Ni4Mn [Immm, No. 71] | DFT-r2SCAN | frequency of the lowest Γ-point optical mode (negative values denote imaginary frequencies) 134.1 cm^-1
Al2Au2SeS3 [Cm, No. 8] | DFT-HSE06 | ρ 5.277 g cm⁻³ | average nearest-neighbor distance 2.315 Å | cell length a 7.678 Å | lattice parameter b 7.692 Å | unit-cell parameter c 7.661 Å | interaxial angle β in the conventional cell 119.9 degrees
BiLa2Sb [P4/mmm, No. 123] | DFT-HSE06 | bulk modulus B_0 54 GPa
InSc2N3 [I4/mmm, No. 139], pressurized to 10 GPa | revPBE0 | calculated band gap 2.31 eV
Mo3Ta3Sb2 [R32, No. 155], lattice parameters set to V3Mo3Sb2 values | DFT-r2SCAN | phonon-induced electrical resistivity parallel to the basal plane at room temperature 18.47 μΩ·cm | e-ph resistivity at room temperature (I ∥ c) 17.94 μΩ·cm | EPC constant λ 0.387 | electronic mean free path at room temperature 7.006 nm
ZrVNb2N4 [P3m1], on the lattice of ZrTaNb2N4 | DFT-PBEsol | phonon-induced electrical resistivity parallel to the basal plane at room temperature 26.27 μΩ·cm | e-ph resistivity at room temperature (I ∥ c) 175.7 μΩ·cm | EPC constant λ 0.223 | electronic mean free path at room temperature 7.938 nm
ZnCdMg2Te4 [I-4, No. 82] | DFT-PBEsol | directionally averaged hole effective mass (harmonic mean) 0.289 m₀ | Voigt–Reuss–Hill shear modulus 14.36 GPa | Young's modulus (Voigt–Reuss–Hill average) 38.53 GPa | C11 52.49 GPa | C12 34.33 GPa
α-boron suboxide | PBEsol+D3(BJ) | volume per atom 7.2 A^3/atom; vs measured: volume 7.34 Å³/atom (diffraction)
In2ScN3 [P-3m1, No. 164], -0.75% equibiaxial strain in (0001) | SevenNet-0 (machine-learned potential) | E_strained − E_unstrained 1.478 meV/atom | mean biaxial stress (tension positive) -2.529 GPa
Cu2Ge [P-62m, No. 189] | DFT-r2SCAN | bulk resistivity at room temperature 16.6 μΩ·cm
PdZr2Si2 [Immm, No. 71] | mBEEF | formation energy from the elements -0.97 eV atom⁻¹
AgYLaCa [P4mm, No. 99] | DFT-r2SCAN (remark: doubtful) | avg. Fermi velocity v_F 2.445 10⁵ m/s